We ran MACE-MPA-0 (machine-learned potential) on a (010)-oriented surface of Hg5SeTe4 [Cm, monoclinic] (4.6 Å thick) and found that its E_surf is 0.1 J/m^2. When a (010)-oriented surface of As6GaIn5 [Cm, monoclinic] (6.5 Å thick) is calculated with PBE, the valence band maximum below the vacuum level is 4.9 eV. When an aluminum substitutional on tungsten (site 1 of 3) in S4Se4TaW3 [P3m1, trigonal] (1 out of 9) is calculated with r2SCAN+rVV10, the electronic DOS in a window of about ±0.4 eV centered on the Fermi energy is 0.314 states/eV per atom. We ran r²SCAN on a film with its surfaces parallel to the (0001) planes of Ni (approximately 10 Å thick, with Co on the outermost Ni sites) and found that its WF is 5.2 eV. When a neutral vacancy on the silicon sublattice (site 4 of 6) in C5GeSi6 [P1, triclinic] (24-atom cell, μi = μi(pure element)) is calculated with PBE (remark: doubtful: it includes the strain energy of another functional's geometry), the ΔEf is 0.3 eV. We ran r2SCAN+SOC on the (100) surface of RuPb2 [P42/mnm] (6.7 Å film) and found that its electronic DOS in a window of about ±0.2 eV centered on the Fermi energy is 0.472 states/eV per atom. When a (11-20)-oriented surface of HfN2W [P-6m2, hexagonal] (4.4 Å thick) is calculated with r²SCAN, the E_surf is 2.8 J/m^2. We ran PBEsol on a neutral vacancy on the niobium sublattice in Al6NbTa [P4/mmm, tetragonal] (32-atom host supercell) and found that its electronic DOS in a window of about ±0.4 eV centered on the Fermi energy is 0.255 states/eV per atom. We ran MS2 on B4GeLi [Pmmm, orthorhombic] and found that its electronic DOS in a window of about ±0.4 eV centered on the Fermi energy is 0.247 states/eV per atom. We ran PBE on the (11-20) surface of CdZnTe2 [P3m1] (9.0 Å film) and found that its calculated lowest direct bandgap is 1.729 eV. We ran AM05 on the (001) surface of CdO [Fm-3m] (4.7 Å film) and found that its electron affinity χ is 4.8 eV. We ran HSE06@PBE on the (100) surface of MgZn2Te3 [Imm2] (10.9 Å film) and found that its valence band maximum below the vacuum level is 5.8 eV. When a (001)-oriented surface of Ge2Si [C2/c, monoclinic] (12.9-Å-thick slab passivated with hydrogen) is calculated with HSE06@PBE, the calculated lowest direct bandgap is 1.465 eV. We ran r²SCAN on a neutral vacancy on the magnesium sublattice (site 2 of 5) in Mg5O6Zn [Amm2, orthorhombic] (48-atom host supercell) (remark: doubtful: the moment doesn't fit the electron count, so bands are partly filled on this k-mesh) and found that its net spin magnetic moment per cell is 1.101 μ_B and its maximum spin magnetic moment on a single atom is 0.202 μ_B. We ran PET-OMat-S (machine-learned potential) on Pb substituting for In in Li2PdIn [F-43m] (1 in 8) and found that its substitution energy is 0.3 eV. We ran PBE+D3(BJ) on a two-dimensional crystal of SSeW [R3m, rhombohedral] (2 monolayers) (remark: doubtful) and found that its electron band mass is 0.64 m₀. When a (100)-oriented surface of Li2Mg [Cmcm, orthorhombic] (9.8 Å thick) is calculated with r²SCAN, the electronic DOS in a window of about ±0.4 eV centered on the Fermi energy is 0.493 states/eV per atom. We ran r2SCAN+rVV10 on Ge5Sn3 [P-43m, cubic] and found that its electronic DOS in a window of about ±0.4 eV centered on the Fermi energy is 0.045 states/eV per atom and its mixing energy relative to Ge and Sn in the Fd-3m structure is 43.64 meV/atom. We ran MACE-MPA-0 (machine-learned potential) on an iridium substitutional on niobium in sulvanite Cu3NbS4 (1 out of 4) and found that its substitution energy is 3.9 eV. When a (100)-oriented surface of GeNiPdSi [Pmn21, orthorhombic] (5.2 Å thick) is calculated with PBE, the mean nearest-neighbor separation is 2.333 Å, the distance between the top and bottom atomic planes of the slab is 3.463 Å and the separation of the closest pair of atoms is 2.261 Å. When cubic InN is calculated with PBE, the V/N is 16 Å³/atom. Experimentally, InN (P63mc) has a volume of 15.39 Å³/atom (diffraction). We ran r2SCAN+D3(BJ) on the (100) surface of SrBiO2Cl [Cmcm] (11.4 Å film) and found that its calculated Eg is 2.1 eV. In experiments on bulk SrBiO2Cl (Cmcm), the band gap is 3.5 eV (powder). We ran PBEsol on a (001)-oriented surface of ZrSi2-type HfSi2 (9.1 Å thick) and found that its E_surf is 1.7 J/m^2. We ran r²SCAN on pyrite-type RuS2 [Pa-3, cubic] and found that its calculated lowest direct bandgap is 1.151 eV. Measurements on it find a smallest direct gap of 1.85 eV. We ran LDA on sudburyite (PdSb) [P63/mmc] and found that its formation energy per atom is -0.5 eV/atom. When La3LuO6 [P3m1] is calculated with PBE, the V/N is 16 Å³/atom. We ran PBE on BiF12K2Sb [Cmmm, orthorhombic] (remark: doubtful) and found that its reciprocal of the direction-averaged inverse hole effective mass is 7.090 m₀. We ran PET-OMat-S (machine-learned potential) on CoNiPt [P3m1, trigonal] and found that its stiffness matrix element C44 is 78.39 GPa. We ran r²SCAN on a gallium substitutional on silicon (site 2 of 4) in CoNi2PtSi4 [Pm, monoclinic] (Ga doping level: 25%) and found that its electronic DOS in a window of about ±0.4 eV centered on the Fermi energy is 0.334 states/eV per atom. We ran LDA on MoS16Sn3W4 [P-6m2, hexagonal] (remark: doubtful: it includes the strain energy of another functional's geometry) and found that its formation energy per atom is -0.7 eV/atom. When a neutral vacancy on the tellurium sublattice (3-fold site) in GeSb2Se2Te2 [R3m, rhombohedral] (28-atom cell, μi = μi(pure element)) is calculated with PET-MAD-S 1.6 (machine-learned potential) (remark: doubtful: it includes the strain energy of another functional's geometry), the ΔEf is 1.6 eV. When a (11-20)-oriented surface of CdPbSeTe [R3m, rhombohedral] (8.7 Å thick) is calculated with PBE, the E_surf is 0.1 J/m^2.